Computed values

With PBE, we obtain for HgSiNAs in P3m1, no. 156 a theoretical VBM–CBM gap of 0.00 eV.

With PBE, we obtain for Na2PbSnO4 in P-6m2, no. 187 a cell parameter a of 4.021 angstrom, a cell parameter along the c axis of 9.467 angstrom, a density ρ of 5.460 g/cm^3 and a mean NN distance of 2.189 angstrom.

Experimentally, unstrained LaTaO4 (P21/c) has a highest zone-centre phonon of 832 cm⁻¹ (polycrystal, 97.5% dense, infrared reflectivity fit). Calculations on LaTaO4 in P2/c, no. 13 (uniaxial strain ∥ [001]: -1%) with PET-OMat-S (machine-learned potential) (remark: without LO-TO splitting) yield a maximum zone-center phonon frequency (no LO-TO splitting) of 767 1/cm.

With MACE-MPA-0 (machine-learned potential), we obtain for ScY2InO6 in R3 a min. optical phonon freq. at Γ (imag. as negative) of 141.9 1/cm.

With r²SCAN+D3(BJ), we obtain for BiSeBr in Pnma, no. 62 (with the lattice vectors of BiSBr) a hole effective mass mh* harmonically averaged over directions of 0.550 m_e.

Calculations on RbNiFeF6 in C2/c, no. 15 with r2SCAN yield a net magnetization of 0.00 Bohr magnetons per atom.

Calculations on SiGe3O8 in C2 (+1% uniaxial strain along [010]) with PBE yield an effective mass of electrons of 0.50 m_e.

With AM05, we obtain for LiBiO3 in R-3c, no. 167 a V/N of 12.2 Å³/atom.

Calculations on TiAu2 in I4/mmm, no. 139 (+1.6% biaxial strain parallel to (001), zero out-of-plane strain) with MACE-MPA-0 (machine-learned potential) (remark: without LO-TO splitting) yield a maximum zone-center phonon frequency (no LO-TO splitting) of 192 1/cm.

With r2SCAN, we obtain for 1T-TiSe2 in P-3m1 a density of states within about 0.2 eV of the Fermi energy of 0.241 states/eV per atom and a Fermi-surface average of vF of 3.949 10⁵ m/s.

With PBE, we obtain for FePd in R-3m, no. 166 (biaxially strained by -2% in the (10-10) plane) a lattice strain perpendicular to the (10-10) planes of 2.040 %.

Calculations on IrCoAl2 in P4/mmm, no. 123 with PBE yield a density of states within about 0.2 eV of the Fermi energy of 0.275 states/eV per atom, a Fermi-surface average of vF of 4.487 10⁵ m/s, a spin polarization near the Fermi level of 25.93 % and a maximum local spin moment of 0.324 μB.